tetragonal ordered InP0.2As0.8 (I-4m2)
functional: PBEsol
wavenumber of the lowest-lying optical phonon at the Brillouin zone centre (negative if imaginary): 42.93 1/cm

orthorhombic PtSi (Pnma)
functional: PET-OMAD-S (machine-learned potential)
E_f: -0.74 eV atom⁻¹
measured: formation enthalpy = -120 kJ/mol (298.15 K)

ordered PtTe0.5S1.5, 2D slab
functional: PBE
remark: doubtful: the cell and its end members may not have kept one structure
mixing enthalpy ΔH_mix with respect to PtTe2 and PtS2 in the same 2D structure: 21.48 meV/atom

orthorhombic NbMoAs2 (Imm2)
functional: LDA
volume per atom: 16.1 Å3/atom

trigonal W3S4Se2 (P3m1), neutral S vacancy (site 1 of 4), 36 atoms per supercell, pure elements as reference
functional: SevenNet-l3i5+D3(BJ) (machine-learned potential)
formation enthalpy: 3.30 eV

orthorhombic CoNiCu (Imm2)
functional: MACE-MPA-0 (machine-learned potential)
E_f: 0.09 eV atom⁻¹

(010)-oriented monoclinic SnGeSb2Te5 surface (Cm), slab thickness = 6.2 Å
functional: r2SCAN
ionization potential: 4.64 eV

(11-20)-oriented hexagonal ZrMoN2 surface (P-6m2), slab thickness = 4.4 Å
functional: PBEsol
electronic density of states near the Fermi level (within about 0.2 eV): 0.751 states/eV per atom

tetragonal WCu (P4/nmm)
functional: PBE
unit cell dimension a: 3.213 Å
lattice parameter c: 5.577 Å
crystal density: 14.27 g/cm³
mean NN distance: 2.599 Å
mean separation ⟨d⟩ between tungsten and its 14 closest neighbors: 2.855 Å

TiNbAlC (P-3m1), neutral Ti vacancy, 32-atom cell, from the pure elements
functional: PBEsol
formation enthalpy: 6.04 eV

orthorhombic BN (Fmm2), 2D slab, 5 ML
functional: HSE06@PBE
EA: 1.02 eV
measured: BN (cubic, F-43m): electron affinity = -0.3 eV

greenockite (CdS), (10-10) surface, slab thickness = 14.3 Å
functional: PBE
EA: 4.48 eV
measured: CdS (P63mc): electron affinity = 4.5 eV

tetragonal Co2B (I4/mcm), Cl at the B position, substitution level 1/8
functional: PBE
unit cell dimension a: 5.027 Å
lattice parameter c: 4.347 Å
mean dopant–neighbour distance over the 10 closest atoms: 2.304 Å
ΔV_atom/V_atom: 4.677 %

GaAl2As3 (P3m1), neutral Al vacancy (site 1 of 2), under +1% of biaxial strain in the (0001) plane ({111} on the underlying cubic axes), 54-atom cell
functional: HSE06
remark: doubtful
calculated maximum bandgap in the neighbourhood of the Fermi energy: 1.102 eV
total magnetic moment per cell: 3 μB

kalsilite (KAlSiO4) (P63), neutral native Al interstitial, supercell size: 42 atoms
functional: r2SCAN
calculated maximum bandgap in the neighbourhood of the Fermi energy: 2.355 eV
calculated gap between the highest occupied and lowest unoccupied levels: 1.813 eV

orthorhombic MnCoPd2 (Pmmm)
functional: PET-OMat-S (machine-learned potential)
volume per atom: 14.1 Å3/atom

Mo3Al (Immm)
functional: EAM (force field)
volume per atom: 16.1 Å3/atom

(110)-oriented fct CoPt surface, slab thickness = 11.3 Å
functional: PBEsol
mean NN distance: 2.561 Å
slab thickness between the outermost nuclei: 9.366 Å
minimum distance between any two atoms: 2.527 Å

cubic ordered CdSe0.75S0.25 (P-43m)
functional: PBEsol
Hill-averaged shear modulus G_H: 15.63 GPa
VRH Young's modulus: 42.80 GPa
excess enthalpy over a mechanical mixture of F-43m CdSe and F-43m CdS: 4.231 meV/atom
isotropic Poisson ratio (VRH): 0.369
longitudinal sound speed in the polycrystalline material: 3.716 km s⁻¹
speed of sound (shear waves, polycrystal): 1.693 km s⁻¹

SnS2 (Fd-3m)
functional: PBEsol
unit cell dimension a: 10.37 Å
crystal density: 4.361 g/cm³
mean NN distance: 2.575 Å
minimum distance between any two atoms: 2.575 Å
measured: SnS2 (hexagonal, P-3m1): density = 4.5 g/cm³

FeNiB2 (Pmc21), (010) surface, 3.9 Å film
functional: PBEsol
net magnetization: 0.49 μB per atom

monoclinic NbWS4 (Cm), 2D slab, 2 ML
functional: optB86b-vdW
electronic density of states near the Fermi level (within about 0.2 eV): 0.466 states/eV per atom

ZrTa (Cmmm), (010) surface, 14.3 Å film
functional: EAM (force field)
surface formation energy: 1.58 J/m2

monoclinic As2Se3 (P21/c), 2D slab, 3 ML
functional: HSE06
ionization potential: 5.53 eV

trigonal AuCdSn2 (P-3m1)
functional: LDA
remark: doubtful: the k-mesh, or the interpolation on it, may be too coarse
electronic density of states near the Fermi level (within about 0.4 eV): 0.367 states/eV per atom

(010)-oriented orthorhombic HfSiO4 surface (Cmmm), slab thickness = 13.0 Å
functional: LDA
ionization potential: 7.53 eV

WS2 (P63/mmc), sheet, 1 layer
functional: rVV10
ionization potential: 5.82 eV
measured: WS2 (R3m): ionisation energy = 5.74 eV (film, 1 layer)

(11-20)-oriented WC-type NbN surface, slab thickness = 8.7 Å
functional: LDA
surface formation energy: 3.41 J/m2

rhombohedral BiNbC2 (R3m), 2D slab, 1-layer-thick film
functional: HSE06@PBE
calculated smallest direct gap: 2.350 eV

(11-20)-oriented hexagonal HfTaN2 surface (P-6m2), slab thickness = 9.1 Å
functional: PBE
E_vac − E_F: 4.09 eV

double perovskite Ba2CaIrO6
functional: LDA
unit cell dimension a: 8.254 Å
measured: a = 8.364 Å (298 K, diffraction)

orthorhombic ordered MoSe1.5Te0.5 (Pmm2)
functional: SevenNet-l3i5+D3(BJ) (machine-learned potential)
E_f: -0.58 eV atom⁻¹